Ta2Se (P4/nmm), sheet, 1 layer by HSE06+D3(BJ) → calculated electronic band gap 0.00 eV; vs expt.: bulk Ta2Se (P4/nmm): band gap 0 eV (a metal, no gap)
ruthenium diselenide (C2/m, monoclinic), 2D slab, layer count 1 by rVV10 → ionization potential (IP) 5.26 eV
SnGe2Si5 (Pm), C substituting for Ge (next to 3 Si and 1 Sn), 1 in 8 by GAM (remark: doubtful: it includes the strain energy of another functional's geometry) → energy of substitution 1.91 eV
Sr2In3 (C2/m, monoclinic), Cd-on-In substitution (9-fold site), 1 in every 18 substituted by SevenNet-0 (machine-learned potential) → energy of substitution 0.11 eV
ZrCd3 (Pm-3m, cubic), neutral Cd vacancy, supercell size: 32 atoms by r2SCAN+D3(BJ)-ATM → DOS near E_F (about ±0.4 eV) 0.752 states/eV per atom
Nb3Te2 (I4/mmm, tetragonal), neutral Nb-on-Te antisite defect, supercell size: 25 atoms by HSE06+D3(BJ) → DOS near E_F (about ±0.4 eV) 0.465 states/eV per atom
YNiGe3 (Cmmm, orthorhombic) by r2SCAN meta-GGA → volume 17.9 Å³ per atom
ordered Hf0.6Zr0.4Se2, 2D slab by MS1 → ionization potential (IP) 5.67 eV
Ti3Ta2NbRu6 (I4mm, tetragonal), neutral Ru vacancy (site 1 of 3), supercell size: 24 atoms by r2SCAN+SOC → DOS near E_F (about ±0.4 eV) 0.692 states/eV per atom
Np (Pnma), (001) surface, 8.3 Å film by r2SCAN meta-GGA → workfunction 2.81 eV
CdZn5S5Se (Cm) by DD-PBE0 → calculated maximum bandgap in the neighbourhood of the Fermi energy 2.489 eV, calculated energy gap between occupied and unoccupied states 2.489 eV
bismuth oxyselenide (I4/mmm, tetragonal), Fe-on-Bi substitution, 1 in every 10 substituted by DFT (PBEsol) → energy of substitution 1.53 eV